DFT results

At the HISS level, Mg3InN3 in P4/mmm shows a volume of 12.5 Å³ per atom.
At the PET-OMat-S (machine-learned potential) level, Hg4STe3 in R3m (remark: without LO-TO splitting) shows an ω_max(Γ) of 222 cm-1.
According to AM05, gamma′-tetracobalt nitride (+1.5% biaxial strain in the (111) plane) has a density of states within about 0.2 eV of the Fermi energy of 1.364 states/eV per atom, a DOS spin polarization near E_F of -78.67 %, a maximum atom-resolved spin moment of 1.901 Bohr magnetons, a strain-induced change in total energy of 4.928 meV/atom and a direction-averaged in-plane stress σ_ip (positive for tension) of 5.324 GPa. In experiments on Co4N (Pm-3m), the ordered moment is 1.75 μB (film, for Co, 17 K, polarised neutron reflectivity at 0.5 T).
According to BEEF-vdW, MgLaNO in Pmc2_1 has a m_e* of 0.40 m₀.
At the r²SCAN level, Zr2Nb in I4/mmm shows a density of states within about 0.2 eV of the Fermi energy of 1.616 states/eV per atom, a ⟨v_F⟩ of 3.467 10⁵ m/s, a direction-averaged ω_p of 5.731 eV, a ħω_p,ab of 6.273 eV, a bare c-axis plasma frequency ω_p,c of 4.455 eV and an orientation-averaged ρλ product of 6.590 10⁻¹⁶ Ω m².
According to r²SCAN, Sc2InAlGa2N6 in Pm has a m_e* of 0.29 m₀.
At the CHGNet 0.3.0 (machine-learned potential) level, Hf3ZrTi2Au3Cu3 in Cmm2 (+1.2% uniaxial strain along [001]) shows a strain-induced change in total energy of 0.387 meV/atom and a uniaxial stress (tension positive) of 0.561 GPa.
At the r²SCAN level, Hf2ZrTiO8 in Cmm2 (+2.4% biaxial strain in the (001) plane) (remark: without LO-TO splitting) shows an ω_max(Γ) of 758 cm-1.
According to GGA-PBEsol, Ga4Al2As3P3 in P3m1 (remark: without LO-TO splitting) has an ω_max(Γ) of 436 cm-1.
According to M08-HX, cooperite (platinum(II) sulfide) (-2.4% biaxial strain in the (110) plane, other dimensions held) has a calculated energy band gap of 4.24 eV. In experiments on unstrained PtS (tetragonal, B17, P42/mmc), the optical gap is 0.8 eV (polycrystal).
According to rev-vdW-DF2, GaAl3SeTe5 in Pm has a volume of 29.7 Å³ per atom.
According to GGA-PBEsol, BaCaMg in I4mm (-1% biaxial strain in the (110) plane) (remark: without LO-TO splitting) has an ω_max(Γ) of 189 cm-1.
According to rVV10, VZnSe2 in P-4m2 has a density of 4.955 g/cc, a mean nearest-neighbour (NN) spacing of 2.555 angstrom, a unit-cell edge length a of 4.146 angstrom, a lattice parameter c of 5.346 angstrom and an avg. NN distance at the Zn site (8 neighbors) of 2.743 angstrom.
According to PET-OMAD-S (machine-learned potential), Ti3AlN4 in Pm-3m has a bulk modulus B_0 of 283 GPa.
At the rev-vdW-DF2 level, GeC (germanium carbide) in Ama2 shows a density of states within about 0.4 eV of the Fermi energy of 0.236 states/eV per atom.
At the HSE12s level, BaLa2Pt in R3m shows a min. optical phonon freq. at Γ (imag. as negative) of 26.82 cm-1.